Calculated properties

We ran DFT-r2SCAN on tetragonal zinc phosphide (at a pressure of 5 GPa) and found that its atomic volume is 17.2 Å³/atom. Measurements on Zn3P2 (P42/nmc) at ambient pressure find a volume of 18.59 Å³/atom (diffraction).
When Sn2AgNi3Sb (Cm) is calculated with HISS, the atomic volume is 17.0 Å³/atom.
We ran DFT-PBEsol on MAX-phase AlTi2N (-0.8% axial strain in the [0001] direction) and found that its atomic volume is 12.8 Å³/atom.
We ran DFT-HSE06 on In2Ir (Fddd) (-0.75% axial strain in the [100] direction) and found that its atomic volume is 19.8 Å³/atom.
We ran EAM (force field) on Cu8Ag (I4/mmm) and found that its atomic volume is 12.6 Å³/atom.
When NbZrSiGe (Pmmm) ((100) plane strained biaxially by +0.5%) is calculated with DFT-r2SCAN, the atomic volume is 17.6 Å³/atom.
When Li3SbO4 (I4/mmm) is calculated with vdW-DF2, the atomic volume is 10.5 Å³/atom. Measurements on Li3SbO4 (P2/c) find a volume of 9.49 Å³/atom (293 K, diffraction).
When molybdenum phosphide (P6_3/mmc) ((0001) plane strained biaxially by -2%) is calculated with DFT-PBEsol, the atomic volume is 13.8 Å³/atom. Measurements on unstrained MoP (P-6m2) find a volume of 14.35 Å³/atom (diffraction).